DFT results

According to LDA, ScGaO3 in Cm (-2.4% biaxial strain in the (010) plane) (remark: doubtful) has a hole conductivity effective mass (directional harmonic mean) of 1.975 m₀.

According to PBEsol, GeSn5 in P3m1, No. 156 (under uniaxial strain of -4.5% in the [0001] direction, other dimensions fixed) has an electronic DOS in a window of about ±0.2 eV centered on the Fermi energy of 0.094 states/eV per atom, a strain energy per atom of 19.08 meV per atom and a longitudinal stress in uniaxial tension (+) or compression (−) of -4.046 GPa.

According to PET-OMat-S (machine-learned potential), Ge3Si in P63mc, No. 186 has a formation energy from the elements of 0.02 eV atom⁻¹.

According to LDA, Li6CdCl8 in Fm-3m, No. 225 (lattice fixed to that of Li6MgCl8) has a computed bandgap energy of 3.99 eV.

According to SevenNet-0 (machine-learned potential), GeSi5 in I-4m2, No. 119 (-0.75% isotropic strain within the (001) plane) (remark: without LO-TO splitting) has a top zone-centre optical mode of 404 cm^-1.

At the mBJ level, CdZnIn4O8 in F-43m, No. 216 (at p = 20 GPa) shows an electron effective mass m* of 0.33 m₀.

At the HSE06 level, YTaO4 in P-4m2, No. 115 shows a computed bandgap energy of 3.88 eV. Measurements on YTaO4 (P2/c) find an optical gap of 5.1 eV (at an unstated temperature, from absorption and luminescence, on a powder).

According to PBE, PbGe7 in P3m1, No. 156 (+1% [0001] uniaxial strain) has a lattice parameter along the a axis of 4.161 angstrom, a c-axis length of 13.99 angstrom, a mass density of 5.663 g/cm³, an average nearest-neighbour interatomic distance of 2.544 angstrom, a distance from lead to the closest atom in its first coordination shell of 2.680 angstrom and a longest Pb bond length in the first coordination shell of 2.774 angstrom.

At the r2SCAN level, GeSiC2 in P-6m2, No. 187 (remark: doubtful: it includes the strain energy of another functional's geometry) shows a formation energy from the elements of 0.52 eV atom⁻¹.

According to PBE+rVV10L, ZrNbSi2 in Pmc21 has an electronic DOS in a window of about ±0.2 eV centered on the Fermi energy of 0.462 states/eV per atom.

According to PBEsol, Zn2SeTe in R3m, No. 160 (+1% [0001] uniaxial strain) has a volume of 25.3 Å³/atom.

At the r2SCAN level, FeLa2BiO6 in R-3, No. 148 (-0.8% [1-100] uniaxial strain) shows a magnetic moment of 0.50 μB/atom.

At the SCAN level, YSc in P-6m2, No. 187 (+2.4% isotropic strain within the (0001) plane) shows a volume of 30.0 Å³/atom.

According to revPBE, TiW2 in Cmmm, No. 65 has an electronic DOS in a window of about ±0.2 eV centered on the Fermi energy of 0.988 states/eV per atom.

According to PBE+U, RbMnSO4 in P21/c, No. 14 has a highest spin magnetic moment among all atomic sites of 4.690 μB.

According to PBEsol, Pb in Fm-3m, No. 225 (at p = 2 GPa) has a lattice parameter along the a axis of 4.873 angstrom, a mass density of 11.89 g/cm³, an average nearest-neighbour interatomic distance of 3.446 angstrom, a distance from lead to the closest atom in its first coordination shell of 3.446 angstrom, a longest Pb bond length in the first coordination shell of 3.446 angstrom and a relative volume change of -3.733 %. Experiment gives Pb (Fm-3m) at ambient pressure a density of 11.34 g/cm³ (at STP). Experiment gives Pb (cF4, Fm-3m) at ambient pressure a = 4.95 Å (298 K).